DFT results

Q: What does optB86b-vdW give for Cd(NH3)(NH2)I [Cm, #8]?
A: The density is 3.59 g/cm³.

Task: estimate the the learned potential PET-MAD, at its own relaxed structure and not DFT's result for KAuSb [Cmcm, #63].
Answer: volume in a learned potential, at its own relaxed structure 34.48 Å³ per atom, formation energy in a learned potential, at its own relaxed structures -0.453 eV per atom and energy above rivals in a learned potential, at its own relaxed structures 37 meV per atom

Task: estimate the r²SCAN result for MnNiCuSb [F-43m, #216].
Answer: magnetic moment 1.10 μB per atom
In the lab, MnNiCuSb (F-43m) shows a saturation moment per atom of 0.9625 μB (LiMgPdSb-type cubic Heusler, powder, 5 K, SQUID VSM magnetisation).

Task: estimate the r2SCAN+rVV10 result for Cs2Na2SiSe4 [Ibam, #72].
Answer: magnetic moment 0.00 μB per atom

Task: estimate the PBE result for baddeleyite-type TiO2.
Answer: computed band gap 2.36 eV
Measurements on TiO2 (phase not stated) find a band gap of 3.2 eV (pure).

Q: What does HSE06 give for ordered MnSe0.4S0.6 [C2, #5]?
A: The computed least direct gap is 3.25 eV.

Task: estimate the r²SCAN result for Li3Mn2Sn2 [P4mm, #99].
Answer: density 4.44 g/cm³, cohesive energy 2.77 eV/atom and states at Fermi level 0.19 per eV per atom

Q: What does r²SCAN give for BaRhAsH [P4/nmm, #129]?
A: The density is 6.39 g/cm³, the energy above competing phases is 33 meV/atom and the states at Fermi level is 0.36 per eV per atom.

Task: estimate the PBE result for LaZnSbO [P4/nmm, #129].
Answer: computed band gap 0.00 eV

Task: estimate the r²SCAN result for Rb3Ir4Te8 [R-3m].
Answer: density 7.27 g/cm³, energy above competing phases 33 meV/atom, cohesive energy 3.82 eV/atom and states at Fermi level 0.80 per eV per atom

Q: What does r²SCAN give for Ba2BiInO6 [Fm-3m, #225]?
A: The magnetic moment is 0.00 μB per atom.

Q: What does PBE give for Hf4Nb2O13 [P-1, #2]?
A: The magnetic moment is 0.00 μB per atom.